[DFT (LDA)] Zr2AlSi2 (Immm), (100) surface, 5.8 Å film: work function = 4.49 eV
[DFT (LDA)] rhombohedral ordered GaP0.5As0.5 (R3, #146), Hg_Ga center (site 3 of 4), 6.25% Hg: calculated gap between filled and empty levels = 0.000 eV
[DFT (r2SCAN)] TiCoAl2 (R3m), (11-20) surface, 5.7 Å film: surface energy = 1.44 J/m2
[DFT (LDA)] trigonal Zr6CoSe2 (P31m, #157): density of states within about 0.4 eV of the Fermi level = 0.770 states/eV per atom
[hybrid DFT (HSE06)] hexagonal FePt3 (10-10) surface (P63/mmc, #194), 9.5 Å film: net moment = 1.29 μB/atom
[optPBE-vdW] cubic Ni8N (111) surface (Fm-3m, #225), 4.1 Å film: calculated band gap = 0.00 eV
[MS-PBEl] rhombohedral YPt2Al (11-20) surface (R-3m, #166), 4.3 Å film: work function = 4.19 eV
[DFT-PBEsol] AgNi3In (C2/m): mean distance from Ag to its 15 nearest neighbours = 2.837 Å
[SG4] monoclinic Pd3Pt3Ge8 (P2/m, #10) (remark: doubtful: it includes the strain energy of another functional's geometry): energy of formation = -0.39 eV/atom
[hybrid DFT (HSE06)] monoclinic Cu2GeSe3 (Cc, #9): volume = 21.8 Å³/atom; vs experimental value: volume = 21.48 Å³/atom (293 K, diffraction)
[hybrid DFT (HSE06)] tetragonal PbCdZn2Se4 (I-4, #82): calculated widest gap near the Fermi level = 1.581 eV, calculated gap between filled and empty levels = 1.581 eV
[hybrid DFT (HSE06)] orthorhombic YWC2 (Pnma, #62), S_C center (next to 2 W), 1 in 16: substitution energy = -1.07 eV